With Stillinger-Weber (force field), we obtain for Cd3HgS3Se in P3m1, no. 156 a bulk modulus B_0 of 61 GPa.
With GGA-PBEsol, we obtain for AsC2Zr3 in P6_3/mmc, no. 194 (on the lattice of Ti3C2As) an average DOS within approximately ±0.4 eV of the Fermi level of 0.340 states/eV per atom.
Calculations on CsBa2TaO5 in Immm (on the lattice of RbBa2TaO5) with r²SCAN yield a calculated lowest direct band-gap energy E_dir of 3.690 eV.
With PET-OMat-S (machine-learned potential), we obtain for CaSnTe2 in P4/mmm, no. 123 a V/N of 33.0 Å^3/atom.
With HSE12s, we obtain for elemental silicon-III (+3.6% shear strain between [001] and [110]) an elastic strain energy of 5.582 meV/atom and a shear stress component of 2.772 GPa.
With HSE, we obtain for NbPd in P4/nmm a calculated E_g of 0.00 eV.
Calculations on LaNiO3 in Imma, no. 74 with r2SCAN+rVV10 yield an average DOS within approximately ±0.4 eV of the Fermi level of 0.264 states/eV per atom.
Calculations on Cu2MoTi3 in P4/mmm, no. 123 with SG4 yield a calculated E_g of 0.00 eV.
With PET-OMat-S (machine-learned potential), we obtain for Sc2InYN4 in P2/m a Hill-averaged shear modulus G_H of 110.0 GPa, a Young's modulus (Voigt–Reuss–Hill average) of 272.2 GPa, a Poisson's ratio (Hill) of 0.238, a speed of sound (longitudinal, polycrystalline) of 7.480 km s⁻¹, a S-wave velocity of the polycrystalline material of 4.388 km s⁻¹ and a Debye temperature Θ_D from the average sound velocity of 620.6 K.
Calculations on HfSnPtSe6 in R3 with PET-OMat-S+D3(BJ) (machine-learned potential) (remark: without LO-TO splitting) yield a top zone-centre optical mode of 224 1/cm.
With r²SCAN, we obtain for Ag3CuAl2 in P3m1 an a-axis lattice constant of 2.862 angstrom, a c of 13.44 angstrom, a mass per unit volume of 7.686 g/cm³ and an average distance from each atom to its closest neighbor of 2.741 angstrom.
With GFN1-xTB (tight binding), we obtain for ordered InP0.8Sb0.2 in Cm, no. 8 (+3% uniaxial strain along [100]) an elastic strain energy of 5.321 meV/atom and a uniaxial stress σ (positive in tension) of 2.081 GPa.
With GGA-PBEsol, we obtain for CoPtSi2 in Pmc2_1, no. 26 an average DOS within approximately ±0.2 eV of the Fermi level of 0.225 states/eV per atom, a Hill-averaged shear modulus G_H of 101.1 GPa, a Young's modulus (Voigt–Reuss–Hill average) of 260.7 GPa, a Poisson's ratio (Hill) of 0.289, a speed of sound (longitudinal, polycrystalline) of 5.879 km s⁻¹ and a S-wave velocity of the polycrystalline material of 3.203 km s⁻¹.
With HSE03, we obtain for 2H-molybdenum(IV) telluride in P6_3/mmc, no. 194 a calculated lowest direct band-gap energy E_dir of 1.267 eV. Experimentally, it has a smallest direct gap of 1.03 eV (room-temperature photoluminescence).
Calculations on CIr in P6_3/mmc, no. 194 (on the lattice of IrB) with r²SCAN yield an average distance from each atom to its closest neighbor of 2.118 angstrom and an avg. NN distance at the C site (2 neighbors) of 1.996 angstrom.
With SG4, we obtain for AlCaMgZn2 in I-4m2, no. 119 (remark: without LO-TO splitting) a top zone-centre optical mode of 278 1/cm.